Computed values

We ran PET-MAD-S 1.6+D3(BJ) (machine-learned potential) on RbBe$_{2}$F$_{5}$ [C2, #5] and found that its volume is 13.5 Å³ per atom. In experiments on RbBe2F5 (P1), the volume is 14.31 Å³/atom (diffraction).
We ran WC on BaLa2Ag [P4mm] and found that its volume is 34.1 Å³ per atom.
We ran DFT (PBEsol) on KAlS$_{3}$ [Cmc2$_{1}$, #36] and found that its volume is 23.0 Å³ per atom.
We ran r2SCAN+rVV10 on Hf$_{3}$PtS$_{3}$Se$_{5}$ [P3m1, #156] (+1% biaxial strain in the (0001) plane) and found that its volume is 23.5 Å³ per atom.
When PbSi$_{3}$Ge$_{4}$ [R3m, #160] is calculated with hybrid DFT (HSE06), the volume is 23.6 Å³ per atom.
We ran DFT (PBEsol) on VPd$_{7}$ [I4/mmm, #139] (-1% uniaxial strain along [110]) and found that its volume is 14.2 Å³ per atom.
We ran DFT (r2SCAN) on Cs$_{2}$BaZn$_{2}$Se$_{4}$ [C2/m, #12] and found that its volume is 33.5 Å³ per atom.
We ran SCAN+rVV10 on K$_{5}$AgO$_{2}$S [P4/mmm, #123] and found that its volume is 27.0 Å³ per atom.
When KBa$_{2}$SbO [P4/mmm, #123] is calculated with ωB97X, the volume is 31.4 Å³ per atom.
We ran DFT (r2SCAN) on RaGaO$_{6}$I [P312, #149] and found that its volume is 15.5 Å³ per atom.
When Hf$_{2}$GaO [P6$_{3}$/mmc, #194] is calculated with DFT (PBEsol), the volume is 15.0 Å³ per atom.
We ran PET-OMAD-S (machine-learned potential) on NaGaSi [P4/nmm, #129] and found that its volume is 20.7 Å³ per atom.